First-principles data

- Cu2ZnMnIn2O6 in Pc: r²SCAN+U computed band-gap energy 0.98 eV
- WBa$_2$P$_3$ in P$\bar{1}$, triclinic: r²SCAN computed band-gap energy 0.43 eV
- WAlO$_4$ in P$\bar{1}$, triclinic: HSE computed band-gap energy 1.74 eV
- Li22Cu4O13 in C2/m: HSE computed band-gap energy 3.33 eV
- Sn$_7$Tl$_5$LiCs$_6$ in Cm, monoclinic: HSE computed band-gap energy 1.09 eV
- GdBrF in P63mc: HSE computed band-gap energy 1.55 eV
- BaBiSbSe2 in Cm: r²SCAN (remark: without spin-orbit coupling) computed band-gap energy 0.32 eV
- CrSBr in Pmmn: r²SCAN+rVV10 computed band-gap energy 0.90 eV [lab value: band gap 1.54 eV (FeOCl-type layered, scanning tunnelling spectroscopy)]
- IrMg$_3$O$_6$ in Ia$\bar{3}$, cubic: HSE computed band-gap energy 2.00 eV
- Ir$_3$O$_5$ in Pmn2$_1$, orthorhombic: r²SCAN computed band-gap energy 0.00 eV
- GeIr$_2$O$_7$ in P2/m, monoclinic: r²SCAN+rVV10 computed band-gap energy 0.00 eV
- Cu$_2$SrBa$_3$Se$_4$ in I$\bar{4}$2m, tetragonal: r²SCAN computed band-gap energy 0.00 eV
- VLiF$_3$ in P6$_3$22, hexagonal: HSE computed band-gap energy 4.81 eV
- MoO$_2$Cl in Cm, monoclinic: HSE computed band-gap energy 0.00 eV
- VMg$_3$O$_4$ in Cmmm, orthorhombic: HSE computed band-gap energy 3.24 eV
- OsAlO$_4$ in P$\bar{1}$, triclinic: HSE computed band-gap energy 1.76 eV